Calculated properties

HSE06+D3 gives C7H5P (space group Pc) a volume of 12.4 Å³ per atom.

optPBE-vdW predicts that La2FeRu2Ni (space group C2/m) has a volume of 18.3 Å³ per atom.

When unstrained VPd2 (Immm) is measured, the volume is 14.18 Å³/atom (diffraction). MEAM (force field) gives VPd2 (space group Immm) (-2% biaxial strain in the (010) plane) a volume of 14.3 Å³ per atom.

MACE-MPA-0 (machine-learned potential) gives In4BAs3Sb2 (space group Cm) a volume of 28.5 Å³ per atom.

PET-OMat-S (machine-learned potential) predicts that Al2NP (space group R3m) (at 6 GPa) has a volume of 14.5 Å³ per atom.

PET-OMAD-S (machine-learned potential) predicts that ZrTa3C4 (space group C2/m) (+1.6% uniaxial strain along [100]) has a volume of 11.4 Å³ per atom.

Experimentally, unstrained CdCN2 (R-3m) has a volume of 13.10 Å³/atom (diffraction). r2SCAN meta-GGA predicts that cadmium cyanamide (CdCN2) (space group R-3m) ((0001)-plane biaxial strain: -2.4%) has a volume of 12.9 Å³ per atom.

HSE06+D3 predicts that C9H7P3 (space group P-1) (-1% biaxial strain in the (001) plane) has a volume of 13.9 Å³ per atom.

PET-OMat-S (machine-learned potential) gives V3Cr3Ge2 (space group R32) ((0001)-plane biaxial strain: -0.8%) a volume of 12.6 Å³ per atom.

DFT-LDA predicts that Ir4Zn3In3 (space group P2/m) has a volume of 17.1 Å³ per atom.

r2SCAN+D3(BJ) predicts that ZrSnS2Se2 (space group P3m1) ((0001)-plane biaxial strain: -1.2%) has a volume of 23.9 Å³ per atom.

SevenNet-0 (machine-learned potential) predicts that GaAl2P3 (space group Cc) (+1% strain applied along the [100] axis) has a volume of 20.9 Å³ per atom.

As measured, AlAs (F-43m) has a volume of 22.67 Å³/atom (diffraction). GFN1-xTB (tight binding) gives B3 aluminum arsenide a volume of 21.7 Å³ per atom.

r2SCAN meta-GGA gives ordered Ba3Si0.5Ge0.5O (space group I-42m) (-1.5% strain applied along the [110] axis) a volume of 30.6 Å³ per atom.

GGA-PBEsol predicts that MnCo2Al4 (space group R-3m) has a volume of 13.1 Å³ per atom.

SevenNet-0 (machine-learned potential) predicts that Ti7Te (space group Fm-3m) (at 12 GPa) has a volume of 16.1 Å³ per atom.

SevenNet-l3i5 (machine-learned potential) predicts that Nb4Mo3Ni2 (space group P-3m1) (-1.5% uniaxial strain along [1-100]) has a volume of 15.9 Å³ per atom.

r2SCAN meta-GGA gives Hf5Zn2Al (space group I4/mmm) a volume of 19.0 Å³ per atom.

GGA-PBEsol predicts that In2NP (space group P4/nmm) (at 2 GPa) has a volume of 17.4 Å³ per atom.

SevenNet-0 (machine-learned potential) gives ZrMoWO8 (space group Cm) (+0.75% strain applied along the [010] axis) a volume of 18.1 Å³ per atom.

PET-MAD-S 1.6 (machine-learned potential) predicts that MoSiGe (space group P3212) ((11-20)-plane biaxial strain: -1.5%) has a volume of 13.8 Å³ per atom.

optB88-vdW gives Sn2Se (space group P63/mmc) a volume of 29.0 Å³ per atom.

PET-MAD-S 1.6 (machine-learned potential) predicts that Au2CuBi (space group Fm-3m) has a volume of 19.6 Å³ per atom.

rev-vdW-DF2 gives ordered InSe0.25S0.75 (space group Cm) a volume of 27.6 Å³ per atom.